Simulation summary

Crystal  Symmetry  Case  Theory  Remark  Result  expt.
ML WSSe (Se side down) on a Nb2CS2 electrode  -  -  r2SCAN+rVV10 with HSE06 band edges  this method failed a lab check: a barrier's change between two contacts, against spectra  electron barrier 1.94 eV; hole barrier -0.0121 eV  -
Ba on amorphous HfO2  -  -  r2SCAN  a learned potential made the glass  work function of the parted electrode 2.31 eV  -
NdZn(110) on a hexagonal GaN(11-20) substrate  -  -  r2SCAN+rVV10  this method failed a lab check: work of separation  work of separation 2.03 J/m²  -
ML Sb2Te3 on a VS2 electrode  -  -  r2SCAN+rVV10  -  unrelaxed work of separation 0.312 J/m²; spacing 3.29 Å; work function of the contact 5.68 eV; change of vacuum level on adding the sheet -0.726 eV  -
double-layer MoSe2  -  -  r2SCAN+rVV10  -  normal stiffness 70.4 GPa/nm; shear stiffness 23.6 GPa/nm; gap between the layers' outermost nuclei 3.24 Å  -
CaTiO3(010) on a BaTe(100) substrate  -  -  r2SCAN+rVV10  -  work of separation 0.652 J/m²; shortest distance across 2.65 Å; interface dipole 0.124 eV  -
ZnTe(100) with a TaIr3(100) overlayer  -  -  r2SCAN+rVV10 with HSE06 band edges  this method failed a lab check: a barrier's change between two metals on one substrate  electron barrier 1.71 eV; hole barrier 0.328 eV  -
AlInP2(112) [zincblende (110)]/Si3Ge(112) [diamond structure (110)] heterojunction  -  -  r2SCAN+rVV10 with HSE06 band edges  -  valence offset (film less substrate) -0.790 eV; conduction offset (film less substrate) 0.572 eV  -
In0.125Ga0.875N/Al0.6875Ga0.3125N on GaN(10−10)  -  -  HSE06 with spin–orbit coupling  this method failed a lab check: barrier for holes  hole barrier from the first layer into the second 0.509 eV  -
Ti2Si  I4/mcm  partner: Cu(111)  r2SCAN+rVV10  -  work of adhesion to Cu(111) by r2SCAN+rVV10 4.02 J/m²; wetting ratio with Cu(111) by r2SCAN+rVV10 1.08  -
GaP(110) on a Sr3V2O8(01-12) substrate  -  -  r2SCAN+rVV10  -  work of separation 1.11 J/m²; shortest distance across 2.01 Å; interface dipole 1.95 eV  -
Na on ZnS(110)  -  -  r2SCAN  -  interface energy -1.71 J/m²  -
Ga2Ti2O7  I4/m  -  r2SCAN  -  energy given off on taking up solid Cu 0.00 eV per Cu atom; mass that the first step takes up as Cu 0.0 %  -
In3Zr4SnTe4  Pmmm  -  r2SCAN  -  energy of formation -0.71 eV per atom  -
MgO(100) on a SrS2(100) substrate, fit 4  -  -  r2SCAN+rVV10  -  work of separation 0.470 J/m²; shortest distance across 2.61 Å; interface dipole -0.269 eV  -
CaSe(100)/SrH2(011) heterojunction  -  -  r2SCAN+rVV10 with HSE06 band edges  -  valence offset (film less substrate) 1.02 eV; conduction offset (film less substrate) -0.341 eV  -
NiSi(001) on a rhombohedral Ga2O3(01-12) substrate  -  -  r2SCAN+rVV10  -  shortest distance across 1.69 Å; interface dipole 0.106 eV  -
trigonal La2O3(0001) on an InGaO3(0001) substrate  -  -  r2SCAN+rVV10  -  work of separation 1.16 J/m²; shortest distance across 1.84 Å; interface dipole 0.633 eV  -
Nb2IrB2  Cmmm  -  PBEsol  -  volume 11.8 Å³ per atom  -
Pm-3m Ti3AlC(100) on P42/nmc Zn3P2(001)  -  -  r2SCAN+rVV10  this method failed a lab check: work of separation  work of separation 2.28 J/m²  -
P4/nmm LiOH(001) on I41/amd TiO2(112)  -  -  r2SCAN+rVV10 with HSE06 band edges  -  valence offset (film less substrate) 2.31 eV; conduction offset (film less substrate) 4.90 eV  -
rhombohedral MoS2(0001) on a RbYS2(0001) substrate  -  -  r2SCAN+rVV10  -  work of separation 0.290 J/m²; shortest distance across 3.47 Å; interface dipole 2.76 eV  -
Zr2Al4C5  R-3m  -  r2SCAN  -  volume 12.0 Å³ per atom  Zr2Al4C5 (R3m): volume = 11.86 Å³/atom (diffraction)
W/BAs(001) Schottky junction  -  -  r2SCAN with HSE06 band edges  this method failed a lab check: a barrier's change between two contacts on one III–V crystal; this method failed a lab check: a barrier's change between two nitrides or other such compounds on Si or Ge  electron barrier 1.24 eV; hole barrier 0.518 eV  -
Fm-3m Cu(100) on Pbca HfO2(010)  -  -  r2SCAN+rVV10  this method failed a lab check: work of separation  work of separation 1.52 J/m²  -
Zr2Ta2GaB6  P-6m2  (0001) surface  r2SCAN  -  surface energy 2.58 J/m²  -
I4/mmm In(001) on P63mc GaN(10-10)  -  -  r2SCAN+rVV10  -  shortest distance across 2.23 Å; interface dipole -0.534 eV  -
AlN(11-20) on a KDyS2(10-14) substrate  -  -  r2SCAN+rVV10  -  work of separation 0.875 J/m²; shortest distance across 2.33 Å; interface dipole 0.831 eV  -
R-3m Ca2Pt3O8(0001) on R-3m RbNdO2(0001)  -  -  r2SCAN+rVV10  -  work of separation 0.486 J/m²; shortest distance across 2.84 Å; interface dipole 1.81 eV  -
BiOCl(001) on a SrWO4(001) substrate  -  -  r2SCAN+rVV10  -  work of separation 0.531 J/m²; shortest distance across 2.98 Å; interface dipole 0.101 eV  -
P63/mmc Os(10-10) on F-43m GaSb(110)  -  -  r2SCAN+rVV10  this method failed a lab check: work of separation  work of separation 2.47 J/m²  -
RbC9  C2/m  -  r2SCAN  -  shear modulus 72 GPa; Young's modulus 176 GPa  -